Compound & Space group & System & Theory & Remark & Volume [Å³ per atom] & expt. \\
\hline
Sr$_2$TiSnO$_6$ & Fm$\bar{3}$m, #225 & at 1.5 GPa & MACE-MPA-0 (machine-learned potential) & - & 13 & - \\
GaInAsSb & R3m, #160 & - & PBE+D3(BJ) & - & 29 & - \\
MoP & P$\bar{6}$m2, #187 & - & PBE & - & 15 & volume 14.35 Å³/atom (diffraction) \\
CaFeCO$_2$ & P4/mmm, #123 & - & vdW-DF-C09 & - & 11 & - \\
Sn7Ge & P-43m & -0.75% biaxial strain in the (110) plane & GFN1-xTB (tight binding) & - & 32 & - \\
GeBi$_2$Te$_4$ & I$\bar{4}$m2, #119 & - & PET-MAD-S 1.6 (machine-learned potential) & - & 34 & GeBi2Te4 (R-3m): volume 29.61 Å³/atom (diffraction) \\
gray As & R-3m & +2.4% uniaxial strain along [1-100] & PBE+D4 & - & 21 & unstrained As (R-3m): volume 21.52 Å³/atom (299 K, diffraction) \\
TaV2WO8 & Cmm2 & - & PBEsol & not the ground state & 11 & - \\